Boltzmann transport with scattering in proportion to the density of states (r2SCAN's bands fitted to HSE06's, with spin-orbit coupling) run on orthorhombic barium digermanate (BaGe2O5) [Cmce, no. 64], temperature: 600, bands: hse06, doping: 19 finished: Seebeck coefficient with 10¹⁹ electrons per cm³ at 600 K, with scattering in proportion to the density of states = -202 μV/K, Seebeck coefficient with 10¹⁹ holes per cm³ at 600 K, with scattering in proportion to the density of states = 499 μV/K
r2SCAN+rVV10 run on rhombohedral Bi2GeTe4 [R-3m, no. 166] finished: formation energy = -0.20 eV/atom [expt.: formation enthalpy = -149.8 kJ/mol (powder, 298 K, EMF of concentration cells)]
Boltzmann equation in r2SCAN+U run on rhodochrosite (manganous carbonate) [R-3c, no. 167], temperature: 300 (remark: without scattering by spins) finished: mean lattice thermal conductivity in r2SCAN+U at 300 K = 6.65 W/(m K), lattice thermal conductivity in its worst direction at 300 K by the Boltzmann equation in r2SCAN+U = 6.53 W/(m K), ratio of the best direction's lattice thermal conductivity to the worst's at 300 K by the Boltzmann equation in r2SCAN+U = 1.03 [expt.: thermal conductivity = 3.85 W/(m K) (polycrystal, 97% dense, 304 K, measured on a machined disk)]
DFT (r2SCAN) run on monoclinic La2PtSi2 [C2/m, no. 12] finished: bulk modulus = 79 GPa